Simulation summary

When tetragonal Fe2Ni [I4/mmm, #139] (P = 3 GPa) is calculated with PBE, the a-axis length is 2.480 Å, the cell length c is 11.06 Å, the ρ is 8.319 g/cm3, the mean NN distance is 2.480 Å, the shortest bond length from Ni to its first coordination sphere is 2.480 Å and the maximum distance from Ni to its first-shell neighbors is 2.513 Å. We ran PBEsol on tetragonal FeGa3 [P4_2/mnm, #136] and found that its ΔE_f is -0.29 eV/atom. In the lab, FeGa3 (P42/mnm) shows a formation enthalpy of -99.2 kJ/mol (powder, 298 K, direct synthesis calorimetry).